Formula  Space group  System  experiment  Method  Calculated VBM–CBM gap [eV]
rhombohedral WSSe  R3m  two-dimensional crystal, layer number N = 1  WSSe (R3m): optical gap = 1.84 eV (film, 1 layer, photoluminescence band centre)  HSE  2.4
GaAs  -  (110) film, about 10 Å thick  -  r2SCAN+rVV10  1.0